Calculated properties

TiTaVC3 in I4mm, tetragonal | DFT (PBEsol) | average DOS within approximately ±0.2 eV of the Fermi level: 0.434 states/eV per atom | Hill shear modulus: 218.0 GPa | Hill Young's modulus E_H: 529.3 GPa | elastic stiffness c11: 593.3 GPa | elastic stiffness c12: 211.8 GPa | elastic stiffness c13: 124.8 GPa
ZrNbC2 in P-3m1 | MACE-MPA-0 (machine-learned potential) | V/N: 13 Å3/atom
BaMg2Bi2 in P-3m1, trigonal | DFT-LDA | compression modulus: 38 GPa
zinc blende CdS in F-43m, cubic, +1.2% biaxial strain in the (001) plane | PET-OMAD-S (machine-learned potential) | V/N: 25 Å3/atom; vs experiment: unstrained CdS (F-43m): volume = 24.81 Å³/atom (diffraction)